* ZnSnO3 [Pnc2], (010) surface, 11.7 Å film: PBEsol calculated VBM–CBM gap 0.89 eV [lab value: bulk ZnSnO3 (R-3): band gap = 3.7 eV (powder, optical absorption)]
* ZrTiTe4 [P2/m], neutral tellurium-on-titanium antisite (Te(Ti)), periodic cell with 24 atoms: r²SCAN+D3(BJ)-ATM density of states within about 0.4 eV of the Fermi energy 0.369 states/eV per atom